Computed values

compound & space group & case & method & remark & mean atomic volume [A^3/atom] & experiment \\
\hline
Al2Te5 & Cmc2_1, #36 & +1% (001) biaxial strain & HSE06+D3 & - & 34 & - \\
Cr3Si (trichromium silicide) & Pm-3n, #223 & -3.6% (110) biaxial strain & PBEsol & - & 11 & unstrained Cr3Si (Pm-3n): volume 11.81 Å³/atom (diffraction) \\
Cs3K3Br2ClI3 & Cm & - & LDA & - & 40 & - \\
Sr2OPo & P4/nmm, #129 & - & PET-MAD-S 1.6 (machine-learned potential) & - & 28 & - \\
L12 Fe3Pt & - & - & r2SCAN & - & 13 & volume 12.97 Å³/atom (diffraction) \\
Sr2CrNbO6 & C2/m & +2% uniaxial strain along [010] & HSE06 & not the ground state & 12 & - \\
Mn2C & Pnnm, #58 & - & PBEsol & - & 9 & - \\
zinc-blende silicon carbide & - & +0.5% (111) biaxial strain & PBEsol & - & 10 & unstrained SiC (F-43m): volume 10.35 Å³/atom (diffraction) \\
BiSbIn2O6 & Pmn21 & - & HSE06 & - & 14 & - \\
Al2SeS & R3m & - & rev-vdW-DF2 & - & 23 & - \\
Cs2PtF4Cl2 & I4/mmm, #139 & [001] axis strained uniaxially by -1% & r2SCAN & - & 23 & - \\
L12 Au3Cu & - & -2% (110) biaxial strain & r2SCAN & - & 16 & unstrained Au3Cu (Pm-3m): volume 15.76 Å³/atom (diffraction) \\
YNiGa2Al4 & P4/mmm, #123 & - & MACE-MPA-0 (machine-learned potential) & - & 18 & - \\
BaAlF6 & Fm-3m & - & HSEsol & - & 21 & - \\
CdInPSe & R3m, #160 & [0001] axis strained uniaxially by -1.5% & r2SCAN & - & 27 & - \\
ordered ZnS0.5Te0.5 & R3m, #160 & - & PBEsol & - & 23 & - \\